DFT results

When a sheet of Ge2PBr (+2.4% uniaxial strain along a shortest lattice vector, other dimensions held) is calculated with HSE06@PBE, the calculated electronic band gap is 1.4 eV.

When BaCaZr2O6 (P4/mmm) is calculated with PBEsol, the volume is 14 Å^3/atom.

When Pb₂SnTiO₆ (lead tin titanium oxide) (No. 123) is calculated with SevenNet-l3i5 (machine-learned potential) (remark: without LO-TO splitting), the maximum zone-center phonon frequency (no LO-TO splitting) is 702 1/cm.

We ran rSCAN on La2FeAlO6 (R-3) (+1.6% biaxial strain in the (0001) plane) (remark: doubtful: the cells may be in different spin or electronic states, so their differences needn't come from the stated change) and found that its magnetic moment per atom is 0.5 μB/atom.

When Ge₂BiSbTe₅ (No. 8) (+3% biaxial strain in (010), no Poisson relaxation) is calculated with PBE, the calculated electronic band gap is 0.2 eV.

We ran RPBE on NaAgClBr (No. 160) ((0001) plane strained biaxially by +1.5%) and found that its volume is 27 Å^3/atom.

When RbAgO (rubidium silver oxide) (No. 129) (constrained to the RbKO lattice) is calculated with PBEsol (remark: without LO-TO splitting), the maximum zone-center phonon frequency (no LO-TO splitting) is 580 1/cm.

When the Li-Ir-Ga compound LiIrGa₂ (No. 225) is calculated with PBE, the volume is 14 Å^3/atom. As measured, LiIrGa2 (Fm-3m) has a volume of 13.53 Å³/atom (diffraction).

When Y₃LuSi₆N₈O₆ (No. 8) is calculated with r2SCAN, the direction-averaged hole mass mh (harmonic mean) is 1.512 mₑ.

We ran r2SCAN on HfTaGe₂ (hafnium tantalum germanide) (No. 123) (remark: without LO-TO splitting) and found that its maximum zone-center phonon frequency (no LO-TO splitting) is 256 1/cm.

We ran PBEsol on VGeO₄ (No. 109) and found that its formation enthalpy is -2.1 eV per atom.

When TiSiC₂ (No. 186) is calculated with PBEsol, the mass per unit volume is 3.587 g cm⁻³, the ⟨dNN⟩ is 1.928 angstrom, the lattice parameter a is 3.169 angstrom, the c-axis lattice parameter is 10.64 angstrom and the mean bond length between the Ti site and its 4 nearest neighbours is 2.009 angstrom.